Computed values

According to GGA-PBE, the (010) face of Pd4Au3Ag2In3 (Imm2, no. 44) (18.9 Å thick film) has a calculated band-gap energy of 0.00 eV.
According to vdW-DF-C09, NaSnN (P63mc) has a calculated band-gap energy of 1.06 eV.
At the LDA level, the (11-20) face of AgCuBr2 (P3m1, no. 156) (6.3 Å thick film) shows a calculated band-gap energy of 1.47 eV.
According to GGA-PBEsol, a two-dimensional structure of HfSeTe (P3m1, no. 156) (5-layer stack) has a calculated band-gap energy of 0.00 eV.
According to r²SCAN, the (11-20) face of MgAu2PbSn2 (R3m, no. 160) (9.2 Å thick film) has a calculated band-gap energy of 0.00 eV.
At the GGA-PBEsol level, HfVS4 (Pc, no. 7) shows a calculated band-gap energy of 0.00 eV.
According to GGA-PBE, the (11-20) face of Li2CuAlAs2 (R3m, no. 160) (4.1 Å thick film) has a calculated band-gap energy of 1.34 eV.
According to PBE0@PBE, the (111) face of fluorite-type BaCl2 (12.8 Å thick film) has a calculated band-gap energy of 7.34 eV.
At the GGA-PBEsol level, the (100) face of InAl6 (C2/m, no. 12) (14.2 Å thick film) shows a calculated band-gap energy of 0.00 eV.
According to GGA-PBEsol, NaNO2 (Imm2, no. 44) has a calculated band-gap energy of 2.43 eV. When it is measured, the optical gap is 3.22 eV (77 K, optical absorption onset).
According to GGA-PBE, the (11-20) surface of SnSiGe2 (R3m) (6.2 Å film, hydrogen-capped) has a calculated band-gap energy of 1.28 eV.
At the LDA level, the (110) face of InSb-I (11.4 Å thick film) shows a calculated band-gap energy of 0.51 eV. In experiments on bulk InSb (F-43m), the band gap is 0.17 eV (298 K).
According to HSE06@PBE, LuTaO4 (I4_1/amd, no. 141) has a calculated band-gap energy of 5.98 eV.
According to HSE06@PBE, HfMoN2O2 (C2/m) has a calculated band-gap energy of 1.94 eV.
According to GGA-PBE, the (11-20) face of ordered In0.5Ga0.5P0.5As0.5 (R3m, no. 160) (4.1 Å thick film) has a calculated band-gap energy of 1.76 eV.
According to GGA-PBEsol, the (11-20) face of ordered W0.5Mo0.5B2 (R3m, no. 160) (4.5 Å thick film) has a calculated band-gap energy of 0.00 eV.